Computed values

Rb5LiMoO6 in P-42m by r2SCAN -> ΔHf -1.74 eV/atom
BiTeBr in Pnma by r²SCAN+rVV10 -> ΔHf -0.52 eV/atom [experiment: BiTeBr (P3m1): formation enthalpy = -127.2 kJ/mol (298 K, from decomposition vapour pressure data)]
Hf6PbSn in Pm-3 by PBEsol -> ΔHf -0.16 eV/atom
ZnGeTe2 in P3m1 by r²SCAN+rVV10 -> ΔHf -0.24 eV/atom
sodium trifluorostannate in R3c by r2SCAN -> ΔHf -2.64 eV/atom
Cs2OsONI5 in I4mm by r²SCAN+rVV10 -> ΔHf -0.86 eV/atom
LaLuBiO2 in C2/m by r²SCAN+rVV10 -> ΔHf -2.92 eV/atom
CaAlB4 in Cmmm by r2SCAN -> ΔHf -0.35 eV/atom